DFT results

compound & symmetry & system & experimental value & theory & remark & result \\
\hline
MoP & P-6m2 & +1.6% uniaxial strain along [11-20], other dimensions held & - & PET-MAD-S 1.6 (machine-learned potential) & - & E_strain 3.815 meV per atom; axial stress under uniaxial loading (tensile positive) 5.291 GPa \\
tetragonal ordered Ga0.5Al0.5As & P-4m2 & -4.5% biaxial strain in the (001) plane & - & r2SCAN+D3(BJ) & - & E_strain 39.20 meV per atom; mean in-plane stress (negative in compression) -6.516 GPa \\
hexagonal NaBa3N & P6_3/mmc & - & band gap = 0 eV (metallic, no gap) & HSE06 & - & calculated electronic band gap 0.0 eV \\
In3GaP2As2 & Cm & +4.5% biaxial strain in the (001) plane, other dimensions held & - & PBEsol & - & mean distance to the closest neighbouring atom 2.545 angstrom; shortest bond length from P to its first coordination sphere 2.422 angstrom; distance from phosphorus to the furthest atom in its first coordination sphere 2.649 angstrom \\
tetragonal BHfN2Cl & I-4m2 & - & - & PET-MAD-S 1.6 (machine-learned potential) & without LO-TO splitting & highest phonon wavenumber at q = 0 (without LO–TO splitting) 1707 cm⁻¹ \\
B2 NiTi & Pm-3m & - & - & EAM (force field) & without LO-TO splitting & highest phonon wavenumber at q = 0 (without LO–TO splitting) 267 cm⁻¹ \\
GeSb2S2Te2 & - & sheet & - & HSE06@PBE & - & calculated electronic band gap 0.5 eV \\
Ge7Si & P3m1 & +3% biaxial strain in the (0001) plane & - & GFN1-xTB (tight binding) & - & softest optical mode frequency at q = 0 (negative if unstable) 43.27 cm⁻¹ \\
monoclinic MnFe4Co3 & Pm & -0.5% uniaxial strain along [001] & - & LDA & - & density of states N(E) averaged over approximately EF ± 0.2 eV 1.257 states/eV per atom; spin polarization near EF -3.19 %; maximum local spin moment 2.409 μB \\
tetragonal CaPbTe2 & P4/mmm & +1.6% biaxial strain in the (001) plane & - & PET-MAD-S 1.6 (machine-learned potential) & - & E_strain 5.579 meV per atom; mean in-plane stress (negative in compression) 1.586 GPa \\
cubic EuIrAs & P2_13 & - & - & PBE+U & - & enthalpy of formation -0.8 eV/atom \\
Mo2S3Se & - & sheet, +1.5% uniaxial strain along a shortest lattice vector & - & GFN1-xTB (tight binding) & - & hole conductivity effective mass (directional harmonic mean) 1.257 m_e; E_strain 1.644 meV per atom; uniaxial stress as force per unit width (positive for tension) 1.096 N/m \\
rhombohedral NdLa & R-3m & +1.5% biaxial strain in the (0001) plane & - & MACE-MPA-0 (machine-learned potential) & - & V/N 37 Å³/atom \\
tetragonal LiInO2 (lithium indate) & P4/nmm & - & - & PBE+D3(BJ) & - & G_VRH 44.65 GPa; VRH Young's modulus 118.2 GPa; C11 168.3 GPa; C12 55.49 GPa; C13 83.64 GPa; C33 251.8 GPa \\
rhombohedral TaNb2WCo8 & R3m & spins ferromagnetic & - & PBE & - & V/N 13 Å³/atom \\
Ruddlesden-Popper Sr2HfO4 & - & - & - & r²SCAN & - & unit cell dimension a 4.078 angstrom; unit cell dimension c 12.76 angstrom; volumetric mass density 6.536 g/cm3; mean distance to the closest neighbouring atom 2.160 angstrom \\